First-principles data

Tl$_{3}$AsSeS$_{2}$ (space group Cm, No. 8) / DFT-LDA / calculated band gap 1.02 eV
tetragonal hafnium dioxide, Hf-site Nb (NbHf), -2% biaxial strain in the (001) plane, 1/8 doping / r2SCAN meta-GGA / total spin magnetic moment of the cell 1 μ_B / maximum atom-resolved spin moment 0.779 μ_B
ZnZrO$_{3}$ (zinc zirconate) (space group R3c, No. 161), (11$\bar{2}$0)-oriented surface, 5.3-Å-thick slab / DFT (PBEsol) / mean nearest-neighbour (NN) spacing 1.948 Å / slab thickness between the outermost nuclei 4.599 Å / shortest interatomic distance d$_{min}$ 1.838 Å
NiFe$_{5}$ (space group Cmmm, No. 65) / DFT (PBE) / incompressibility 178 GPa
Sc2In2Al3GaO12 (space group R3) / revTPSS (remark: doubtful: it includes the strain energy of another functional's geometry) / ΔH$_{mix}$ relative to ScInAl$_{2}$O$_{6}$ (R3) and ScInGa$_{2}$O$_{6}$ (R3) 3.516 meV per atom
Nb$_{2}$CN (space group P$\bar{6}$m2, No. 187), Nb-site Sb (SbNb), 5.56% Sb substitution / DFT (PBEsol) / density of states within about 0.4 eV of the Fermi energy 0.474 states/eV per atom
fluorite-type PtAl2 (space group Fm-3m), (111) surface, 6.8 Å film / PET-OMAD-S (machine-learned potential) / specific surface energy 1.20 J m⁻²
Mg2HfZrTi2O10 (space group Cm) / SCAN (remark: doubtful: it includes the strain energy of another functional's geometry) / ΔH$_{mix}$ relative to MgZrTiO$_{5}$ (Amm2) and MgHfTiO$_{5}$ (Amm2) 0.149 meV per atom
NbTaLi$_{2}$O$_{6}$ (space group Amm2, No. 38) / DFT (PBEsol) / lowest Γ-point phonon frequency excluding acoustic modes (imaginary reported as negative) 63.96 cm^-1
Bi2O2Te (space group I4/mmm), (100) surface, 7.9 Å film / DFT-LDA / electron affinity (EA) 3.95 eV
ZnBi (space group Pbca), (010) surface, 8.1 Å film / DFT (PBE) / mean nearest-neighbour (NN) spacing 2.742 Å / slab thickness between the outermost nuclei 5.806 Å / shortest interatomic distance d$_{min}$ 2.675 Å
YScInN3 (space group P3m1) / PET-OMAD-S+D3(BJ) (machine-learned potential) / elastic stiffness constant C$_{44}$ 90.85 GPa / Poisson's ratio from the Hill-averaged bulk and shear moduli 0.260 / v$_{L}$ (polycrystal) 7.100 km s⁻¹ / polycrystalline shear wave velocity 4.044 km s⁻¹ / Debye temperature derived from elastic moduli 579.1 K
TiSSe, Fe substituting for Ti in a sheet, 14.3% Fe / DFT-LDA (remark: doubtful) / ionization potential (IP) 6.34 eV
Fe (elemental iron), thin (0001)-oriented layer, ~10 Å thick / DFT (PBEsol) (remark: doubtful) / density of states within about 0.2 eV of the Fermi energy 1.664 states/eV per atom
Ir$_{2}$Ru (space group P$\bar{3}$m1, No. 164), (0001)-oriented surface, 13.4-Å-thick slab / DFT (PBEsol) (remark: doubtful: it includes the strain energy of another functional's geometry) / specific surface energy 2.45 J m⁻²
Ti3NiO6 (space group R3) / PET-OMat-S (machine-learned potential) / incompressibility 198 GPa
PtRhRu$_{2}$ (space group P3m1, No. 156), Ru-site Co (CoRu) (next to 3 Pt and 9 Ru), 25% Co substitution / DFT (PBE) / density of states within about 0.4 eV of the Fermi energy 1.241 states/eV per atom / spin polarization around the Fermi energy -5.28 % / total spin magnetic moment of the cell 2.021 μ_B / maximum atom-resolved spin moment 1.641 μ_B
ScSbTe$_{3}$ (space group P2/m, No. 10), nanosheet, 2-layer stack / PET-OMAD-S+D3(BJ) (machine-learned potential) / cleavage energy 0.66 J m⁻²
Ga$_{2}$InSb$_{3}$ (space group I$\bar{4}$m2, No. 119), (100)-oriented surface, 8.8-Å-thick slab / DFT-LDA / ionization potential (IP) 4.58 eV
AlInSbAs (space group P3m1, No. 156), (11$\bar{2}$0)-oriented surface, 10.9-Å-thick slab / PBEsol0 / ionization potential (IP) 5.72 eV
sudburyite (PdSb) (space group P63/mmc), (10-10) surface, 7.2 Å film / DFT (PBE) / specific surface energy 0.71 J m⁻²
KSbS$_{2}$ (space group C2/c, No. 15), (001)-oriented surface, 8.9-Å-thick slab / r2SCAN+rVV10 / calculated min. direct gap 1.645 eV; vs experimental value: bulk KSbS2 (C2/c): band gap = 1.67 eV (polycrystal, 300 K, database entry flagged as not calculated)
BeSiP$_{2}$ (space group R3m, No. 160), Si-site B (BSi), 25% B substitution / DFT (PBE) / calculated energy gap between occupied and unoccupied states 0.000 eV
Al3Ag (space group Pm-3m) / MACE-MPA-0 (machine-learned potential) / incompressibility 78 GPa
LiMg2Pt (space group Fm-3m), (110) surface, 6.8 Å film / r2SCAN meta-GGA (remark: doubtful: it includes the strain energy of another functional's geometry) / specific surface energy 1.11 J m⁻²
wurtzite aluminium phosphide, (10$\bar{1}$0)-oriented surface, 16.8-Å-thick slab / LAK (remark: doubtful: it includes the strain energy of another functional's geometry) / specific surface energy 0.97 J m⁻²
TiSiC$_{2}$ (space group P3m1, No. 156), C-site N (NC) (site 2 of 6), 1 of 24 replaced / r2SCAN+D3(BJ)-ATM / total spin magnetic moment of the cell 0.996 μ_B / maximum atom-resolved spin moment 0.104 μ_B
AgCo, thin (11$\bar{2}$0)-oriented layer, ~8 Å slab cut parallel to {110} of the cubic parent structure, with Pd occupying the outermost Ag sites / DFT (PBE) / total magnetic moment per atom 0.95 Bohr magnetons per atom
Mo$_{2}$W$_{2}$Se$_{6}$TeS, nanosheet / DFT-LDA (remark: doubtful) / ionization potential (IP) 5.34 eV
NiAs-type CuSn, (10$\bar{1}$0)-oriented surface, 7.1-Å-thick slab / PBE+D3(BJ) / electron work function 4.17 eV
MgSnN$_{2}$ (magnesium tin nitride) (space group P$\bar{6}$m2, No. 187), neutral Sn vacancy (VSn), 32-atom host supercell, chemical potentials taken from the elemental phases / r2SCAN meta-GGA (remark: doubtful: it includes the strain energy of another functional's geometry) / E$_{form}$ 7.55 eV
clausthalite (lead(II) selenide), (110)-oriented surface, 10.9-Å-thick slab / DFT (PBEsol) (remark: doubtful: it includes the strain energy of another functional's geometry) / specific surface energy 0.51 J m⁻²